Simulation summary

Calculations on neodymium hexaboride (NdB6) [Pm-3m, #221] with PET-OMat-S (machine-learned potential) (remark: not the ground state) yield a cell volume per atom of 10.1 Å³ per atom. In the lab, NdB6 (Pm-3m) shows a volume of 10.05 Å³/atom (diffraction).

Calculations on a sheet of SnScSbTe4 with PW91 yield a calculated energy gap of 0.62 eV.

With DFT (PBEsol), we obtain for rock-salt tantalum(IV) carbide (remark: without LO-TO splitting) a highest phonon wavenumber at q = 0 (without LO–TO splitting) of 563 cm-1.

With hybrid DFT (HSE06), we obtain for a sheet of BiSbTe3 a calculated minimum direct band gap of 1.426 eV.

With DFT (r2SCAN), we obtain for ordered Ga0.25In0.75P [Cm, #8] a calculated density of 4.601 g/cm³, a mean nearest-neighbour distance of 2.458 angstrom, a length of lattice vector a of 13.58 angstrom, a b-axis length of 4.089 angstrom, a lattice constant c of 7.100 angstrom and a β (conventional cell) of 99.91 deg.

With DFT (PBEsol), we obtain for CdZnSn2O6 [R3] a stiffness matrix element C13 of 92.10 GPa, a stiffness matrix element C33 of 179.5 GPa, a stiffness matrix element C44 of 27.53 GPa, a Poisson's ratio (Hill) of 0.362, a longitudinal sound speed in the polycrystalline material of 5.470 km s⁻¹ and a polycrystalline transverse sound velocity of 2.541 km s⁻¹.

Calculations on CdMnTe2 [P4/mmm] with PET-OMat-S (machine-learned potential) (remark: not the ground state) yield an E_form of -0.15 eV atom⁻¹.

Calculations on Bi2FeAlO6 [R3, #146] with MACE-MPA-0 (machine-learned potential) yield a Voigt–Reuss–Hill shear modulus of 48.38 GPa, a Young's modulus (Voigt–Reuss–Hill average) of 125.8 GPa, a stiffness matrix element C11 of 220.6 GPa, a stiffness matrix element C12 of 106.3 GPa, a stiffness matrix element C13 of 38.16 GPa and a stiffness matrix element C33 of 164.8 GPa.

Calculations on InAlPSb [Pmm2] with MACE-MPA-0 (machine-learned potential) (remark: without LO-TO splitting) yield a highest phonon wavenumber at q = 0 (without LO–TO splitting) of 360 cm-1.

With DFT (PBEsol), we obtain for gallium bismide (GaBi) [P63/mmc, #194] an E_form of 0.11 eV atom⁻¹.

Calculations on rock-salt zirconium(IV) carbide with revPBE yield an E_form of -0.92 eV atom⁻¹. When ZrC (Fm-3m) is measured, the formation enthalpy is -184.6 kJ/mol (fcc, 298 K).

With DFT (PBE), we obtain for gallium mononitride (GaN) [P63/mmc, #194] (in the AlN lattice) (remark: doubtful) a lowest zone-center optical phonon frequency (negative if imaginary) of 182.6 cm-1.

Calculations on B2 TiRu (+3.6% isotropic strain within the (111) plane) with DFT (PBEsol) yield a lowest zone-center optical phonon frequency (negative if imaginary) of 195.6 cm-1.

With DFT (LDA), we obtain for ordered Ge2.5Si0.5N4 [F-43m, #216] (+1.5% [001] uniaxial strain, lateral dimensions fixed) a hole eff. mass (directional harmonic avg.) of 0.714 m0.

Calculations on Cr2CN [R-3m, #166] (FM) with DFT (PBE) yield a density of states within about 0.2 eV of the Fermi energy of 0.698 states/eV per atom, an average vF of 2.626 10⁵ m/s, a spin polarization near EF of 33.30 % and a maximum atom-resolved spin moment of 1.759 μB.

Calculations on Li2TaPO6 [P4/m, #83] with SevenNet-l3i5 (machine-learned potential) yield a lowest zone-center optical phonon frequency (negative if imaginary) of -543.3 cm-1.